orthorhombic yttrium cobalt silicide (YCo2Si) [Cmcm]; r²SCAN; calculated bandgap energy: 0.0 eV
antifluorite Mg2Ge; HSE06; calculated bandgap energy: 0.5 eV [observed: band gap 0.57 eV (0 K, indirect)]
tetragonal ErZnAsO [P4/nmm]; r²SCAN (remark: 4f levels left out); calculated bandgap energy: 1.6 eV
orthorhombic barium mercury sulfide (Ba2HgS3) [Pnma]; HSE06; calculated bandgap energy: 2.3 eV
beta-Ag2MoO4; HSE06; calculated bandgap energy: 3.6 eV [observed: optical gap 3.38 eV (the highest of five samples, the lowest being 3.30 eV, at an unstated temperature, by diffuse reflectance, on a powder)]
orthorhombic Ba4MgSi2N6 [Fddd]; HSE06; calculated bandgap energy: 2.5 eV
Ag3ZrF7 [Cm]; TASK; calculated bandgap energy: 3.2 eV
orthorhombic barium silver fluoride (BaAg3F6) [Cmmm]; HSE06; calculated bandgap energy: 1.2 eV